## Ca2MgAu (Cmmm)
r2SCAN meta-GGA results
volume: 27.1 Å³/atom

## ScInBiO2 (I4mm)
DFT (PBEsol) results
volume: 17.9 Å³/atom

## PNO2F6 (Cmmm)
rVV10 results
remark: doubtful: two programs disagree under rVV10
volume: 11.8 Å³/atom

## Ca2VO3 (Immm), uniaxial strain ε = +1.6% along [010]
DFT (PBEsol) results
volume: 12.0 Å³/atom

## WAl3 (P4/mmm)
DFT (PBEsol) results
volume: 15.6 Å³/atom

## In3GaSe2S2 (Cm)
DFT-LDA results
volume: 23.1 Å³/atom

## Mg6GaAl (Amm2)
r2SCAN+rVV10 results
volume: 20.4 Å³/atom

## B1 InN, uniaxial strain ε = +1% along [111]
TM results
volume: 12.7 Å³/atom
expt.: unstrained InN (P63mc): volume = 15.39 Å³/atom (diffraction)

## Pt5SiP (P4/mmm)
MACE-MPA-0 (machine-learned potential) results
volume: 15.2 Å³/atom

## Eu2Ag2Al (Immm)
BEEF-vdW results
volume: 26.4 Å³/atom

## LaLuCu2O2Se2 (P4mm)
r2SCAN+D4 results
volume: 16.7 Å³/atom

## PtAu2 (C2/m), uniaxial strain ε = -1.2% along [100]
EAM (force field) results
volume: 17.2 Å³/atom